DFT results

Zr3ScC3Br2 (space group No. 13) by DFT (r2SCAN) => shear modulus 34 GPa, Young's modulus 84 GPa
CuAu-type InCuS2, (112) facet by DFT (r2SCAN) (remark: on (112), next to In and S) => activation barrier E_a for dissociative adsorption of H2(g) calculated with the r2SCAN functional 0.56 eV, r2SCAN E_act for H2_ads dissociation 0.62 eV, energy of the H2 dissociation transition state with the r2SCAN functional 0.56 eV, r2SCAN dissociative adsorption energy of H2 (adjacent fragments) -0.19 eV
Cs2N3Br (space group No. 139), (102) facet by r²SCAN+rVV10 => γ_surf 0.3 J m⁻²
VNb2O3 (space group No. 123) by DFT (r2SCAN) => formation energy per atom -2.2 eV atom⁻¹
Al6Au2Ag2Cu6Ni3 (space group No. 139) by DFT (r2SCAN) => volume per atom 13 Å³ per atom
ZnNa2GeTe4 (space group No. 82), (101) facet by DFT (r2SCAN) => γ_surf 0.2 J m⁻²
MnCaSi (space group No. 129) by r²SCAN+rVV10 => maximum atomic magnetic moment μ_max 3.72 Bohr magnetons, magnetisation μ_0M 0.00 T, magnetic energy difference ΔE = E_other − E_FM (lowest-energy other order) -299 meV per magnetic atom; vs experiment: ordered moment = 3.3 μB (for Mn, roughly, by neutron diffraction)
VHfO4 (space group No. 65) by DFT (r2SCAN) => maximum atomic magnetic moment μ_max 0.82 Bohr magnetons, magnetisation μ_0M 0.00 T, magnetic energy difference ΔE = E_other − E_FM (lowest-energy other order) -1 meV per magnetic atom
TiZn4Mg11S16 (space group No. 121), (211) facet by DFT (r2SCAN) (remark: may be polar) => γ_surf 0.8 J m⁻²
NdPa4O10 (space group R-3m) by DFT (r2SCAN) (remark: 4f moments left out; the magnetic order is undecided) => maximum atomic magnetic moment μ_max 0.70 Bohr magnetons, magnetisation μ_0M 0.17 T, modulus of the electron spin polarization P(E_F) 98 %, magnetic energy difference ΔE = E_other − E_FM (lowest-energy other order) 0.0 meV per magnetic atom
Zr9PdMg20O40 (space group No. 12) by DFT (r2SCAN) => volume per atom 13 Å³ per atom
KY2PS2 (space group P-3m1) by r²SCANh => magnetization M 0.0 μB/atom
Zn2Pd2Ba (space group No. 139) by DFT (r2SCAN) => volume per atom 21 Å³ per atom
Mo2Li2O7 (space group No. 2) by r²SCAN+U+rVV10 => formation energy per atom -2.1 eV atom⁻¹
GaRh8Nb8Ge7 (space group No. 216) by DFT (r2SCAN) => mean formation energy of a set of vacancies 2.22 eV
BiTeSe (space group P-1) by r²SCAN+rVV10 => volume per atom 32 Å³ per atom